Calculated properties

DD-RSH-CAM predicts that Ba substituting for K in KCuS (space group P63/mmc) (1 in 8) (remark: doubtful) has a net spin magnetic moment per cell of 0.250 Bohr magnetons and a largest on-site spin moment of 0.019 Bohr magnetons. DD-r2SCANH+SOC gives a neutral vacancy on the sulfur sublattice in Cu2HfSSe2 (space group P-1, triclinic) (24-atom simulation cell) a calculated maximum gap around the Fermi energy of 1.039 eV and a calculated HOMO-LUMO energy gap ΔEHL of 1.039 eV. rev-vdW-DF2 predicts that SnS (tin monosulfide) (space group Cmc21, orthorhombic) has a mean atomic volume of 25 Å³/atom. When SnS (Pnma) is measured, the volume is 24.31 Å³/atom (diffraction). optB88-vdW gives a (110)-oriented surface of Y-Sc-Pt compound YScPt2 (space group Fm-3m, cubic) (film thickness 4.8 Å) (remark: doubtful: it includes the strain energy of another functional's geometry) a surface energy γ of 1.2 J m⁻². TM gives ruthenium replacing silicon (site 5 of 5) in SiC (silicon carbide) (space group P3m1, trigonal) (1 in every 20 substituted) (remark: doubtful: it includes the strain energy of another functional's geometry) a substitutional energy of 4.3 eV. HSE06 gives a (11-20)-oriented surface of HgZn3Se4 (mercury zinc selenide) (space group P3m1, trigonal) (film thickness 6.1 Å) a calculated bandgap of 2.7 eV. r2SCAN+rVV10 gives a neutral H interstitial in FrNaH2 (space group P4/nmm) (32-atom cell, from the pure elements) (remark: doubtful: the cell's symmetry or starting geometry may have kept it from a lower structure) a defect formation enthalpy ΔHf of 2.2 eV. EAM (force field) gives Fe3Co (space group P4/nmm) a bulk modulus K of 179 GPa. HSE06 predicts that the Au-In-Sn compound Au6InSn3 (space group Cmc21, orthorhombic) has an electronic DOS in a window of about ±0.4 eV centered on the Fermi energy of 0.304 states/eV per atom. r2SCAN+SOC predicts that Hg substituting for Cd in Cu2CdSiSe4 (space group Pmn21) (1 in 4) has a calculated maximum gap around the Fermi energy of 0.615 eV and a calculated HOMO-LUMO energy gap ΔEHL of 0.615 eV. PBEsol predicts that a (100)-oriented surface of Ca-Bi compound Ca2Bi3 (space group C2/m, monoclinic) (film thickness 12.0 Å) has an E_vac − EF of 4.2 eV. OFR2 gives a neutral vacancy on the calcium sublattice in Ca2Pt4NiGe3 (calcium platinum nickel germanide) (space group P-4m2, tetragonal) (30-atom simulation cell) an electronic DOS in a window of about ±0.4 eV centered on the Fermi energy of 0.648 states/eV per atom.